Ba2BiInS5 (Cmc21): calculated and measured properties

Volume. Calculations give 28.1 Å³/atom with DFT (PBE), 25.62 Å³/atom with DFT (LDA), 26.48 Å³/atom with DFT (PBEsol), 27.75 Å³/atom with DFT (r2SCAN), 27.79 Å³/atom with PET-MAD-S 1.6 (machine-learned potential), 27.62 Å³/atom with PBE0, 27.53 Å³/atom with r2SCAN0, 27.03 Å³/atom with PET-OMat-S+D3(BJ) (machine-learned potential), 26.58 Å³/atom with HSEsol, 26.56 Å³/atom with revPBE+D3, 27.65 Å³/atom with hybrid DFT (HSE06), 26.62 Å³/atom with vdW-DF-cx, 27.18 Å³/atom with r2SCAN+D3 and 26.3 Å³/atom with SG4. Measurements give 27.36 Å³/atom (293 K, diffraction).

Density. Calculations give 4.98 g/cm³ with DFT (PBE), 5.15 g/cm³ with r2SCAN+rVV10, 5.04 g/cm³ with DFT (r2SCAN) and 5.06 g/cm³ with hybrid DFT (HSE06). In the lab it is 5.118 g/cm³ (single crystal, 293 K, X-ray density, single-crystal X-ray diffraction).

Band gap. Calculations give 1.85 eV with DFT (r2SCAN), 2.23 eV with mBJ, 1.53 eV with BEEF-vdW, 2.81 eV with mTASK, on the r2SCAN+rVV10 structure, 1.37 eV with DFT (PBEsol), 2.63 eV with GLLB-SC, on the r2SCAN+rVV10 structure, 2.30 eV with hybrid DFT (HSE06), 2.59 eV with GW (G₀W₀@r2SCAN), 1.30 eV with DFT (LDA), 1.84 eV with r2SCAN+D3, 1.40 eV with optB86b-vdW, 2.43 eV with DD-r2SCANH with spin-orbit coupling, 1.46 eV with DFT (PBE) and 1.80 eV with r2SCAN+rVV10. Measurements give 1.55 eV (UV-vis-NIR optical absorption).